crystal & symmetry & case & experiment & functional & remark & result \\
\hline
In$_{7}$P$_{4}$Sb$_{3}$ & R3m & - & - & MACE-MPA-0 (machine-learned potential) & without LO-TO splitting & highest-frequency Γ mode without LO–TO splitting 316 cm⁻¹ \\
Ta2Sn3S2Se8 & P3m1 & - & - & rev-vdW-DF2 & - & volume per atom 24.0 Å³ per atom \\
PdAu$_{5}$Ag$_{4}$ & Cmmm & - & - & EAM (force field) & - & polycrystalline shear modulus in the Voigt-Reuss-Hill approximation 34.08 GPa; Hill-averaged Young's modulus 94.65 GPa; Poisson's ratio ν$_{H}$ in the Hill approximation 0.389; speed of sound (longitudinal, polycrystalline) 3.506 km/s; isotropic aggregate V$_{S}$ 1.496 km/s; θ$_{D}$ from elastic constants 197.3 K \\
Lu$_{6}$In$_{2}$N & Fm$\bar{3}$m & - & - & r2SCAN & - & lowest zone-centre optic mode frequency (negative when imaginary) 21.07 cm⁻¹ \\
CaInSeS & R3m & - & - & HSE06 & - & calculated electronic band gap 0.00 eV \\
K2HfBr5I & I4mm & - & - & LDA & doubtful: it includes the strain energy of another functional's geometry & enthalpy of formation -1.81 eV atom⁻¹ \\
AlBNP & C2/m & at 5 GPa & - & rev-vdW-DF2 & - & direction-averaged hole mass m$_{h}$ (harmonic mean) 0.616 m₀ \\
ZrTe5 & Cmcm & +2.25% shear strain between [001] and [010] & unstrained ZrTe5 (orthorhombic Cmcm): band gap 0.01 eV (single crystal, 2 K, magneto-optical transmission) & LDA & - & calculated electronic band gap 0.00 eV \\